DFT results

| Compound | Space group | experiment | Theory | Remark | Result |
|---|---|---|---|---|---|
| L12 Pd3Sn | Pm-3m | volume = 15.71 Å³/atom (diffraction) | HSE | - | volume 16.0 Å³ per atom |
| NaCl | - | volume = 22.43 Å³/atom (diffraction) | vdW-DF-cx | - | volume 22.6 Å³ per atom |
| layered LiCoO2 | - | highest zone-centre phonon = 595 cm⁻¹ (rhombohedral layered, Raman spectroscopy) | GGA-PBE | without LO-TO splitting | top optical phonon 569 cm⁻¹ |
| chromite (FeCr2O4) | - | volume = 10.50 Å³/atom (diffraction) | r2SCANh | - | volume 10.4 Å³ per atom |
| trigonal CaZn2P2 | P-3m1 | - | AM05 | - | energy of formation -0.70 eV per atom |
| CdI2-type FeI2 | - | - | HSE06+D3 | D3 may have made this false | calculated band gap 2.29 eV |
| orthorhombic SbSBr | Pnma | - | r2SCANh | - | energy of formation -0.51 eV per atom |
| tetragonal ordered In0.5Al0.5P | I-42d | In0.5Al0.5P (zincblende random alloy, F-43m): smallest direct gap = 2.6 eV (film, low-temperature optical absorption) | B3LYP | - | calculated band gap 2.73 eV |